Calculated properties

| Crystal | Symmetry | System | Theory | Remark | Result | measured |
|---|---|---|---|---|---|---|
| C15 Fe2Gd | Fd-3m, No. 227 | - | DFT-HSE06 | - | atomic volume 17.9 Å³/atom | - |
| tetragonal CsAuCl3 perovskite | I4/mmm | - | rev-vdW-DF2 | - | ΔEf -1.21 eV atom⁻¹ | - |
| wurtzite CdS | P63mc | - | rev-vdW-DF2 | - | a 4.161 Å; lattice parameter c 6.782 Å | a = 4.137, c = 6.716 Å (300 K) |
| orthorhombic lithium thioindate | - | - | DFT-PBE | - | atomic volume 23.4 Å³/atom | volume 22.43 Å³/atom (diffraction) |
| Cl5Hg7InS6 | P-1, No. 2 | geometry: r2SCAN-rVV10 | G0W0 and the Wannier-Mott model, for the lowest exciton, which may be dark or indirect | with the binding by the Wannier–Mott model | calculated Eg,opt 2.65 eV | Cl5Hg7InS6 (triclinic): band gap 2.54 eV |
| manganese(II) bromide (MnBr2) | P-3m1, No. 164 | - | vdW-DF2 | - | a 3.981 Å; lattice parameter c 6.374 Å | a = 3.869 Å (CdI2 type) |
| zinc blende cadmium telluride | - | - | DFT-r2SCAN | - | bulk elastic modulus 40 GPa | bulk modulus 42.9 GPa |
| Ca2AlNbO6 | P21/c | - | B3LYP | - | calculated Eg (direct) 5.49 eV | - |
| chalcopyrite manganese germanium diphosphide | - | - | DFT-r2SCAN | - | a 5.578 Å; lattice parameter c 10.585 Å | - |
| NaV2O4 | C2/c | - | BEEF-vdW | - | magnetic moment 0.43 μB/atom | - |
| columbite calcium metaniobate | - | at the r²SCAN equilibrium geometry | G0W0@r2SCAN | - | calculated band gap 5.79 eV | - |
| monazite-type strontium chromate | - | - | B3LYP | - | a 6.846 Å; cell parameter along the b axis 7.482 Å; lattice parameter c 8.683 Å; angle β between lattice vectors a and c 126.18 ° | a = 7.065, b = 7.376, c = 6.741 Å (monazite-type, P21/n setting, powder XRD, on the paper's own axes) |
| hexagonal ReB2 | P63/mmc | - | PBE0 | - | bulk elastic modulus 372 GPa | bulk modulus 383 GPa (hexagonal ReB2 type, 295 K, resonant ultrasound spectroscopy) |
| NaCaB5O6(OH)6·5H2O | P-1 | - | r2SCAN+rVV10, at 300 K with vibrations | - | atomic volume 8.4 Å³/atom | volume 8.61 Å³/atom (diffraction) |
| LiNO3 | R-3c | - | vdW-DF3-opt2 | - | calculated Eg (direct) 3.41 eV | - |
| GaHfPd2 | Fm-3m, No. 225 | - | B3LYP | - | atomic volume 16.9 Å³/atom | - |
| BaV6O11 | P63/mmc | - | r2SCAN+rVV10 | - | isotropic modulus of rigidity 96.4 GPa; polycrystalline Young's modulus E 251 GPa; isotropic Poisson ratio ν 0.300; stiffness matrix element C11 359 GPa; stiffness matrix element C12 177 GPa; stiffness matrix element C13 130 GPa | - |
| CdEr2S4 | Fd-3m, No. 227 | - | DFT (LDA) | - | ΔEf -1.72 eV atom⁻¹ | - |
| NiAs-type PtSn | - | - | PET-OMATPES (a learned potential that was trained on r2SCAN), at its own relaxed structure and not DFT's | - | atomic volume 20.4 Å³/atom | volume 19.91 Å³/atom (diffraction) |
| inverse spinel magnesium ferrite | Imma, No. 74 | - | AM05 | - | bulk elastic modulus 158 GPa | MgFe2O4 (spinel, Fd-3m): bulk modulus 170.5 GPa (300 K, powder XRD equation of state) |
| B5BaKO9 | P2_1/c, No. 14 | - | DFT-r2SCAN | - | ΔEf -2.72 eV atom⁻¹ | - |
| silver (Ag) | Fm-3m, No. 225 | - | revPBE | - | stiffness matrix element C33 96.9 GPa; stiffness matrix element C44 36.9 GPa; stiffness matrix element C66 36.9 GPa | C44 46.1 GPa (fcc, 298 K) |
| LaP12Ru4 | Im-3, No. 204 | - | PBE+D3 | - | bulk elastic modulus 177 GPa | bulk modulus 172 GPa (filled skutterudite) |
| Pb3O4 | P42/mbc | - | DFT-PBE | - | a 9.049 Å; lattice parameter c 6.784 Å | a = 8.815, c = 6.563 Å (tetragonal) |
| brucite (magnesium hydroxide) | - | - | vdW-DF2 | - | atomic volume 8.8 Å³/atom | volume 8.15 Å³/atom (diffraction) |
| cubic silicon pyrophosphate | Pa-3, No. 205 | - | optB86b-vdW | - | a 7.681 Å | a = 7.46 Å (cubic high-temperature form, X-ray powder diffraction) |
| jacobsite (manganese ferrite) | - | - | revPBE | - | local spin moment on Mn 3.26 μ_B; local spin moment on Fe 3.67 μ_B | ordered moment 4.6 μB (spinel, powder, for Mn, 4.2 K, mean over tetrahedral A site, about 81% Mn, rest Fe, neutron diffraction), ordered moment 4.6 μB (spinel, for Fe, 4.2 K, octahedral B-site average, about 90% Fe, rest Mn, neutron diffraction) |
| AsCNb2 MAX phase | - | - | r2SCAN-L | without LO-TO splitting | highest Γ-point phonon frequency 588 cm^-1 | - |
| KVO3 | Pbcm | - | r2SCAN+D4 | - | ΔEf -2.57 eV atom⁻¹ | formation enthalpy -2.425 eV/atom (orthorhombic) |
| Ge3Zr5 | P6_3/mcm, No. 193 | - | MS2 | - | magnetic moment 0.00 μB/atom | - |
| CsCl-type cesium auride | Pm-3m, No. 221 | - | r2SCAN+rVV10, corrected for spin-orbit coupling | - | ΔEf -0.26 eV atom⁻¹ | - |
| cubic nickel oxide | - | - | RPBE | in its own antiferromagnetic order | magnetic moment 0.00 μB/atom | - |